Calculated properties

Q: What does r2SCAN+rVV10 give for Nb3Al2Mo3 (Immm)?
A: The near-Fermi-level density of states (DOS, window half-width ≈ 0.2 eV) is 0.510 states/eV per atom.

Task: estimate the DFT (LDA) result for BiNbO$_{4}$ (C2/c).
Answer: computed smallest direct gap 2.681 eV
In experiments on BiNbO4 (P-1), the band gap is 3.36 eV (powder, diffuse reflectance).

Q: What does HSE06+BSE give for Al2GeS (I-42d)?
A: The median photon energy of the optical transitions is 4.088 eV.

Task: estimate the TASK result for PbH$_{3}$Cl (Cmc2$_{1}$).
Answer: directional harmonic mean hole mass ⟨1/m$_{h}$*⟩⁻¹ 1.863 m_0

Q: What does DFT (r2SCAN) give for GaNbO$_{4}$ (P1) (P1 chemical order, 59% hetero-pairs)?
A: The E − E(C2/m ordering) is 93.31 meV/atom.

Task: estimate the LDA (VWN) result for Ag7Cu (I4/mmm) (remark: doubtful).
Answer: near-Fermi-level density of states (DOS, window half-width ≈ 0.2 eV) 0.241 states/eV per atom

Q: What does DFT (r2SCAN) give for Sc$_{3}$Ni$_{2}$Cu (P$\bar{3}$m1) (-1.6% biaxial strain parallel to (0001))?
A: The atomic volume is 16 A^3/atom.

Q: What does hybrid DFT (HSE06) give for TlPbBr$_{3}$ (I4/mcm)?
A: The computed band gap E$_{g}$ is 2.7 eV.

Q: What does PET-MAD-S 1.6+D3(BJ) (machine-learned potential) give for BaBiTe$_{2}$F (C2/m)?
A: The atomic volume is 31 A^3/atom.

Q: What does HSE12s give for YHf$_{2}$Al$_{4}$ (I4/mmm)?
A: The computed band gap E$_{g}$ is 0.0 eV.

Task: estimate the PET-MAD-S 1.6+D3(BJ) (machine-learned potential) result for CClN (I4mm).
Answer: elastic tensor component C$_{11}$ 7.48 GPa, elastic tensor component C$_{12}$ 6.69 GPa, elastic tensor component C$_{13}$ 0.02 GPa, elastic tensor component C$_{33}$ 54.71 GPa and elastic tensor component C$_{44}$ -1.70 GPa

Task: estimate the PBE0-1/3 result for K$_{2}$ScTlCl$_{6}$ (R3) (R3 chemical order, 100% hetero-pairs).
Answer: computed band gap E$_{g}$ 6.4 eV

Q: What does PBEsol+DMFT give for Cr3Fe5 (Cmmm)?
A: The max. long-lived d moment (PM state) is 0.555 μB, the instantaneous d-shell moment (maximum over sites) is 2.007 μB and the mass enhancement m*/m is 1.681.

Q: What does r2SCAN+D4+SOC give for HgCu5 (P-62m)?
A: The heat of formation is 0.1 eV atom⁻¹.

Task: estimate the hybrid DFT (HSE06) result for Zr$_{6}$RuRh (I4/mmm) (-2.4% biaxial strain parallel to (001)).
Answer: atomic volume 20 A^3/atom

Q: What does rSCAN give for Ru4CuAl5 (P4/mmm) (remark: doubtful: it includes the strain energy of another functional's geometry)?
A: The heat of formation is -0.6 eV atom⁻¹.

Task: estimate the PBEsol+DMFT result for FeIrZn$_{4}$ (C2/m).
Answer: computed band gap E$_{g}$ 0.0 eV

Task: estimate the DFT (r2SCAN) result for Lu$_{3}$YO$_{6}$ (R$\bar{3}$) (in the unit cell of Lu$_{3}$ScO$_{6}$) (remark: doubtful).
Answer: directional harmonic mean hole mass ⟨1/m$_{h}$*⟩⁻¹ 1.803 m_0

Task: estimate the PET-OMat-S+D3(BJ) (machine-learned potential) result for LuF$_{3}$ (P6$_{3}$/m).
Answer: bulk modulus B 85 GPa

Q: What does DFT (PBEsol) give for LaMnSbO6 (P312) (at 9 GPa)?
A: The volume change is -5.405 %.

Q: What does DFT (PBEsol) give for Ta$_{3}$Nb$_{5}$N$_{8}$ (P3m1)?
A: The heat of formation is -1.4 eV atom⁻¹.

Task: estimate the M08-HX result for MgZn3S2Se2 (R3m).
Answer: computed band gap E$_{g}$ 5.0 eV

Q: What does evGW0@PBEsol give for Mg$_{2}$Zn$_{2}$SeTe$_{3}$ (P$\bar{4}$m2)?
A: The onset of the high-absorption region (α ≥ 10/μm) is 3.512 eV, the R(589 nm) is 18.92 %, the n(589 nm) is 2.539, the extinction coefficient k at 589 nm is 0.000, the n(193 nm) is 2.179 and the extinction coefficient k at 193 nm is 2.232.

Task: estimate the r2SCAN-L result for Ba$_{3}$ZrTi$_{2}$O$_{9}$ (Amm2).
Answer: computed band gap E$_{g}$ 2.2 eV